DFT results

SiO$_2$ (silicon dioxide) [P6$_4$22, #181], (0001) plane strained biaxially by -2.4% by HSE06+D3(BJ) → calculated band gap 7.49 eV [lab value: unstrained SiO2 (amorphous, fused silica): band gap = 8.9 eV]
ordered AlP$_{0.25}$Sb$_{0.75}$ [P$\bar{4}$m2, #115] by GW (G0W0 from PBE) → calculated band gap 1.38 eV
ZrSnS$_2$Se$_2$, two-dimensional crystal by revPBE → calculated band gap 0.00 eV
Ag2Y [Fd-3m] by DFT (PBE) → calculated band gap 0.00 eV
Te (tellurium) [Pm$\bar{3}$m, #221] by PBE+D3(BJ) → calculated band gap 0.00 eV [lab value: Te (hexagonal, P3121): band gap = 0.34 eV]
BaWO4 [Cmcm] by GLLB-SC → calculated band gap 3.92 eV
Sn6PbSi3 [Cm], -4.5% uniaxial strain along [100] by r2SCAN meta-GGA → calculated band gap 0.00 eV
Al2PAs [R3m], +1.2% biaxial strain in the (0001) plane by HSE06@PBE → calculated band gap 2.15 eV
ScBiAl2O6 [R3], +1% biaxial strain in the (0001) plane by DFT (PBE) → calculated band gap 2.96 eV
shandite Co$_3$Sn$_2$S$_2$, (10$\bar{1}$0) plane strained biaxially by +1.5% by DFT (PBE) → calculated band gap 0.00 eV [lab value: unstrained Co3Sn2S2 (R-3m): band gap = 0 eV (a metal, no gap)]
SiGe [Pm] by HSE06 hybrid DFT → calculated band gap 0.93 eV [lab value: Si0.5Ge0.5 (alloy, amorphous): optical gap = 1.45 eV (film, hydrogenated a-Si,Ge:H, about 50 at.% Ge, glow discharge, Tauc plot)]
Ta$_2$NbN$_3$ [R32, #155], +1.6% biaxial (10$\bar{1}$0) strain at constant perpendicular cell length by r2SCAN meta-GGA → calculated band gap 0.00 eV
Zr$_2$As$_3$NS$_{12}$ [Pm, #6] by HSE06@PBE → calculated band gap 1.83 eV
Mn2GeB [Pmn21] by DFT-LDA → calculated band gap 0.00 eV
6H-silicon carbide by GW (G0W0 from PBE) → calculated band gap 2.86 eV [lab value: band gap = 3.02 eV (6H)]
ZrCl$_4$ (zirconium(IV) chloride) [P2/c, #13] by PBE0@PBE → calculated band gap 5.94 eV